Simulation summary

Crystal	Symmetry	Case	Functional	Remark	Top optical phonon [cm⁻¹]	measured
Si	C2/m	-	PBEsol	without LO-TO splitting	532	Si (Fd-3m): highest zone-centre phonon = 523 cm⁻¹ (298 K, Raman scattering)
rock-salt TiN	Fm3̄m	-	PBEsol	without LO-TO splitting	535	-
Ta₂TiRh₉	P3̄m1	-	PBEsol	without LO-TO splitting	263	-
Li₆NO₅I	F4̄3m	-	r2SCAN	without LO-TO splitting	932	-
SrAg₂In	F4̄3m	-	LDA	without LO-TO splitting	171	-
LuPt	Cmcm	-	r2SCAN	without LO-TO splitting	136	-
CB₄Cl₆O	R3m	-	LDA	without LO-TO splitting	2171	-
Lu2Si2O7	C2/m	-3% biaxial strain in the (100) plane	PBEsol	without LO-TO splitting	1064	-
Ti2NbAl5	Pmmm	-	HSE06	without LO-TO splitting	362	-
Pd₃Ga	Pm3̄m	-	MACE-MPA-0 (machine-learned potential)	without LO-TO splitting	199	-
KAg₃SnSe₄	P4̄3m	-	PBEsol+SOC	without LO-TO splitting	243	-
Pb₇HgTe₈	Pmmm	-	PET-OMAD-S (machine-learned potential)	without LO-TO splitting	118	-
purple plague (AuAl₂)	Fm3̄m	ε_biax = -1.5% in the (111) plane, all other strains zero	PBEsol	without LO-TO splitting	284	-
SiP	C2/m	+3% strain along the [010] axis, no transverse cell relaxation	rVV10	without LO-TO splitting	517	unstrained SiP (Cmc21): highest zone-centre phonon = 554 cm⁻¹ (polarised Raman)
Pt₄GeSi	P4/mmm	-	PBEsol	without LO-TO splitting	392	-
Zn3AsCl2I	Pm	-	r2SCAN	without LO-TO splitting	290	-